DFT results

TaVN2 (P-6m2) by PET-OMat-S (machine-learned potential) => lowest zone-centre optic mode frequency (negative when imaginary) 213.9 1/cm
Pb4SnSe5 (I4/mmm) by LAK => average volume per atom 31.0 Å^3/atom
PdSb (Fm-3m) by WC (remark: doubtful: it includes the strain energy of another functional's geometry) => relative total energy (P63/mmc phase taken as zero) 203.5 meV/atom
CuO (P42/mmc), +1.5% biaxial strain in the (001) plane, other dimensions held by DFT (PBE) => lowest zone-centre optic mode frequency (negative when imaginary) 174.4 1/cm
tetragonal rutile vanadium dioxide by BLYP => magnetization M 0.33 μ_B/atom
Sc4Ga3BN8 (Pm) by DFT (PBEsol) => electron band mass 0.33 m₀
Mn2CoNiP2 (Pmn21), +4.5% biaxial strain in the (001) plane by DFT (PBEsol) => DOS near EF (about ±0.4 eV) 0.596 states/eV per atom, electron spin polarization in an energy window around EF -40.12 %, maximum local spin moment 2.543 Bohr magnetons, energy difference ΔE with respect to the unstrained lattice 44.47 meV/atom, mean biaxial stress (tension positive) 13.93 GPa
ZrSnSe4 (P-4m2), at 2 GPa by PET-OMAD-S (machine-learned potential) => average volume per atom 23.8 Å^3/atom
Ba3Ti2SnO9 (Cmmm), -1.2% uniaxial strain along [100] by DFT (PBE) (remark: doubtful) => harmonic mean of the directional hole effective masses 1.202 m₀
BaHfGe2O7 (Imma) by SevenNet-l3i5+D3(BJ) (machine-learned potential) => average volume per atom 11.9 Å^3/atom
Ta3Nb4VN8 (Cm), +1.2% biaxial strain in the (001) plane by r2SCAN meta-GGA => DOS near EF (about ±0.4 eV) 0.101 states/eV per atom, energy difference ΔE with respect to the unstrained lattice 7.334 meV/atom, mean biaxial stress (tension positive) 8.828 GPa
In5GaAs2P4 (P1), -3% uniaxial strain along [010] by DFT (PBEsol) => calculated Eg 0.30 eV
SrHfNi2Sb2 (R3m), -1% uniaxial strain along [1-100] by DFT (PBEsol) => DOS near EF (about ±0.2 eV) 0.242 states/eV per atom, energy difference ΔE with respect to the unstrained lattice 0.936 meV/atom, uniaxial stress (+ tensile, − compressive) -1.195 GPa
Si5Ge2CSn2 (Imm2), at 6 GPa by DFT (PBEsol) => cell parameter a 3.768 angstrom, length of lattice vector b 3.792 angstrom, lattice constant c 27.32 angstrom, mass density 4.553 g/cm^3, average nearest-neighbor distance 2.268 angstrom, smallest first-neighbour distance of germanium 2.321 angstrom
Zn4ReGa (F-43m) by MS2 => DOS near EF (about ±0.2 eV) 0.618 states/eV per atom
AgHgAsS3 (Cc), -1% biaxial strain in the (001) plane by DFT (PBE) => average volume per atom 23.4 Å^3/atom [experimental value: unstrained AgHgAsS3 (Cc): volume = 21.86 Å³/atom (diffraction)]
AlInGa2O6 (P-3m1), -1.5% biaxial strain in the (10-10) plane by HSE06@PBE (remark: doubtful: the step to a band edge, which was taken from another method's bands, may not hold here) => calculated Eg 3.66 eV
Ba4Ti3O10 (Cmce), -2.25% uniaxial strain along [010], other dimensions held by rigid-ion Morse (force field) (remark: doubtful) => energy difference ΔE with respect to the unstrained lattice 5.975 meV/atom, uniaxial stress (+ tensile, − compressive) -6.349 GPa
Zn2SnGeO6 (R3), -4.5% biaxial strain in the (0001) plane by DFT (PBE) => ε⊥ (normal to the (0001) plane) 4.059 %
W5MoN6 (P-6m2), +1.5% biaxial strain in the (0001) plane by r2SCAN meta-GGA => DOS near EF (about ±0.4 eV) 0.533 states/eV per atom, energy difference ΔE with respect to the unstrained lattice 8.703 meV/atom, mean biaxial stress (tension positive) 9.155 GPa
LiBi2NbO6 (Pm), +2% biaxial strain in the (010) plane by DFT (PBE) => harmonic mean of the directional hole effective masses 2.581 m₀
Mg2AsBr (R3m) by vdW-DF => lowest zone-centre optic mode frequency (negative when imaginary) 43.50 1/cm
Nb2P5 (Pnma), -1% biaxial strain in the (001) plane by SevenNet-0 (machine-learned potential) => energy difference ΔE with respect to the unstrained lattice 1.949 meV/atom, mean biaxial stress (tension positive) -2.035 GPa
HfVS4 (Pc) by r2SCAN meta-GGA => calculated Eg 0.00 eV